First-principles data

r2SCAN predicts that ZnLaPt2Al2 [P-3m1, #164] has a volume per atom of 19.0 Å³ per atom.

HSE06 gives Ca3GeO [Imma] (+2.25% biaxial strain in the (001) plane) a theoretical E_g of 0.59 eV. Experiment gives unstrained Ca3GeO (Imma) a band gap of 0.8 eV (powder, diffuse reflectance).

MACE-MPA-0 (machine-learned potential) predicts that BaZnGe [P6_3/mmc, #194] (+2.4% biaxial strain in the (0001) plane) has a frequency of the lowest Γ-point optical mode (negative values denote imaginary frequencies) of 60.98 cm^-1.

HISS gives CdSc4Zr [P4/mmm, #123] a volume per atom of 24.1 Å³ per atom.

MACE-MPA-0 (machine-learned potential) gives ZrWN [P31m] a bulk modulus of 182 GPa.

r2SCAN predicts that La2Rh2AlSi [P4mm] has a volume per atom of 22.1 Å³ per atom.

WC predicts that hcp aluminum has a (ρλ)_ab of 4.963 10⁻¹⁶ Ω m², a ρ_0λ along c of 4.421 10⁻¹⁶ Ω m² and a ΔE vs. FCC of 39.16 meV atom⁻¹.

PBEsol gives ScTiP2 [R-3m, #166] (at 5 GPa) (remark: without LO-TO splitting) a highest Γ-point phonon frequency of 404 cm^-1.

r2SCAN predicts that scheelite-type CaMoO4 [I41/a] (+2% uniaxial strain along [001], other dimensions held) has a nearest-neighbor distance averaged over all atoms of 1.893 Å, a minimum first-shell distance around O of 1.777 Å and a maximum distance from O to its first-shell neighbors of 1.777 Å.

HSE06+BSE gives 4H-SiC [P63mc] (-1.5% biaxial strain in the (10-10) plane) a refractive index n at 589 nm with electron-hole interaction of 2.680. Experiment gives unstrained SiC (4H, P63mc) a refractive index of 2.712.

HSE06+D3(BJ) predicts that As2SSe2 [C2/m] has a theoretical smallest direct gap of 1.189 eV.

r2SCAN+rVV10 gives Zr4V3CrGe4 [C2/m, #12] (at 15 GPa) a theoretical E_g of 0.00 eV.

HSE06 predicts that SrLa2PbO6 [R-3] has a theoretical E_g of 3.91 eV.

DSH+SOC gives LiGeTaO5 [C2/c, #15] a theoretical E_g of 6.66 eV.

optB88-vdW gives In4B2As3Sb3 [P3m1, #156] (remark: doubtful) a DOS within ~0.4 eV of E_F of 0.194 states/eV per atom.

r2SCAN gives Sn3Si7 [I-4m2] (at 1.5 GPa) a DOS within ~0.2 eV of E_F of 0.118 states/eV per atom.